With GGA-PBEsol, we obtain for ZrVCo (Imma) a bulk modulus of 181 GPa.

Calculations on LiNbIrTl (F-43m) with HSEsol yield a computed smallest direct gap of 1.547 eV.

With LDA, we obtain for Cd6SeS5 (P-62m, No. 189) a lowest optical phonon at the zone centre (negative if imaginary) of 65.08 cm⁻¹.

Calculations on Rh2In3 (P-3m1, No. 164) (-2.4% uniaxial deformation along [0001], cell otherwise fixed) with r²SCAN yield a lowest optical phonon at the zone centre (negative if imaginary) of 106.1 cm⁻¹.

With GGA-PBEsol, we obtain for TaMo3C2N2 (P3m1, No. 156) (remark: without LO-TO splitting) a top optical phonon of 694 cm-1.

With PET-OMat-S (machine-learned potential), we obtain for Sn5Ge4C3 (Cm, No. 8) a lowest optical phonon at the zone centre (negative if imaginary) of 34.93 cm⁻¹.

Calculations on Cd3PbSTe3 (P3m1, No. 156) with r²SCAN (remark: without LO-TO splitting) yield a top optical phonon of 250 cm-1.

Calculations on Sr3AsFBr2 (P4/mmm, No. 123) with GGA-PBEsol yield an energy of formation of -2.10 eV/atom.

With r2SCAN+rVV10, we obtain for MnAu5 (P-62m, No. 189) (+2.25% shear, axes [0001] and [1-100]) a net moment of 0.75 μB/atom.

Calculations on lutetium pyrogermanate (Lu2Ge2O7) (C2/m, No. 12) with r²SCAN yield an energy of formation of -2.84 eV/atom.

With HSE06, we obtain for CaCdCu (P4/nmm, No. 129) (remark: doubtful: it includes the strain energy of another functional's geometry) an energy of formation of -0.13 eV/atom.

With GGA-PBEsol, we obtain for LuCuIn3 (I4mm, No. 107) (remark: without LO-TO splitting) a top optical phonon of 250 cm-1.

Calculations on NiAuBi2 (P-3m1, No. 164) (using the NiAuSn2 cell parameters) with LDA (remark: doubtful) yield a mean Fermi velocity of 7.565 10⁵ m/s.

With rVV10, we obtain for MgGaAlSeS2Te (P1, No. 1) an energy of formation of -0.92 eV/atom.

With GGA-PBEsol, we obtain for VPbO2 (R-3m, No. 166) (remark: without LO-TO splitting) a top optical phonon of 473 cm-1.

Calculations on LaBiO2Se (P21/m, No. 11) with LDA (VWN) (remark: doubtful) yield a hole mass (harmonic mean over directions) of 0.923 m_e.

With HSE06, we obtain for tin(II) sulfide (SnS) (Pnma, No. 62) (+2.4% uniaxial deformation along [001], cell otherwise fixed) a computed smallest direct gap of 1.283 eV. When unstrained SnS (alpha-SnS, orthorhombic Pnma) is measured, the smallest direct gap is 1.39 eV (single crystal, 27 K, spectroscopic ellipsometry).

With GGA-PBEsol, we obtain for Al3In2P4Sb (P1, No. 1) a hole mass (harmonic mean over directions) of 0.246 m_e, a shear modulus (Hill average) of 36.39 GPa, a Young's modulus (Hill average) of 93.28 GPa, a highest zone-centre vibration of the computed cell of 427.5 cm⁻¹, an energy of mixing from In5P4Sb and Al5P4Sb in the I-4 structure of 3.618 meV/atom and a Poisson's ratio (Hill average) of 0.282.

Calculations on Pb2Cd2S3Se (R-3m, No. 166) with HISS+SOC yield a computed band gap of 1.12 eV.

Calculations on Nb2Pt (I4/mcm, No. 140) (at a pressure of 9 GPa) with GGA-PBEsol (remark: without LO-TO splitting) yield a top optical phonon of 285 cm-1.

Calculations on Ca6S5Se (C2/m, No. 12) with r²SCAN yield a shortest distance from Ca to its first shell of neighbours of 2.821 Å and a longest distance from Ca to its first shell of neighbours of 2.916 Å.

Calculations on CaZnSi3 (I4mm, No. 107) with r2SCAN+SOC yield a density of states within about 0.2 eV of the Fermi level of 0.264 states/eV per atom.

With HSE06, we obtain for SrSiN2 (I-42d) (on the lattice of SrGeN2) a computed smallest direct gap of 4.333 eV. In experiments on unstrained SrSiN2 (P21/c), the optical gap is 4.2 eV (roughly, at an unstated temperature).

Calculations on ordered MgS0.5Se0.5 (R-3m, No. 166) (under biaxial strain of -0.5% in the (0001) plane) with HSE06 yield a volume of 18.7 Å³/atom.

With MS-PBEl, we obtain for MgSc2Ga (Fm-3m, No. 225) an energy of formation of -0.35 eV/atom.

Calculations on Hf3TiRh4As4 (P-43m, No. 215) with SOGGA11 yield a bulk modulus of 157 GPa.

Calculations on PtZn2 (I4/mmm, No. 139) (using the PtAu2 cell parameters) with rMS-RPBEl (remark: doubtful) yield a mean Fermi velocity of 8.347 10⁵ m/s.

Calculations on InAlB2N4 (Pm, No. 6) with SevenNet-0 (machine-learned potential) yield a lowest optical phonon at the zone centre (negative if imaginary) of 80.96 cm⁻¹.

With GGA-PBEsol, we obtain for Y3Co2Ga (P4/mmm) a density of states within about 0.2 eV of the Fermi level of 0.564 states/eV per atom, a spin polarisation near the Fermi level of 13.55 % and a largest spin moment on one atom of 0.696 μB.

With MS-PBEl, we obtain for Ga6P3SbAs2 (Cm) a volume of 22.8 Å³/atom.

Calculations on MgCd4Se2Te3 (R3m, No. 160) with PET-OMat-S (machine-learned potential) yield a lowest optical phonon at the zone centre (negative if imaginary) of 21.72 cm⁻¹.

With GGA-PBEsol, we obtain for calcite-type gallium borate (+1.6% uniaxial deformation along [0001], cell otherwise fixed) a computed band gap of 3.97 eV.